First-principles data

DFT (LDA) run on L10 FePt (P4/mmm) finished: magnetic moment per atom = 1.54 Bohr magnetons per atom; vs experiment: net moment 1.7 μB/atom
DFT-HSE06 run on lanthanum niobate (I41/amd) finished: volume = 16.4 Å^3/atom; vs experiment: LaNbO4 (C2/c): volume 13.95 Å³/atom (diffraction)
DFT-PBEsol run on AgAl4Si (I41/amd) finished: computed Eg = 0.00 eV
DFT (LDA) run on CoNiCu (I4mm) finished: density of states within about 0.2 eV of the Fermi energy = 0.956 states/eV per atom, ⟨vF⟩ = 3.023 10⁵ m/s, spin polarization around the Fermi energy = -63.33 %, largest on-site spin moment = 1.586 Bohr magnetons
r²SCAN0 run on palladium selenite (P21/m) finished: computed minimum direct energy gap = 4.271 eV
MS-B86bl run on Ag2NiSn (P4/mmm), on the lattice of Cu2NiSn finished: magnetic moment per atom = 0.00 Bohr magnetons per atom
PET-MAD-S 1.6 (machine-learned potential) run on YSc2InN4 (P-42m) finished: isotropic aggregate VS = 2.982 km s⁻¹, Debye temperature from elastic wave velocities = 398.6 K
HSE06+D3 run on Hf2ZrS3Se3 (P3m1), at 2 GPa finished: volume = 22.7 Å^3/atom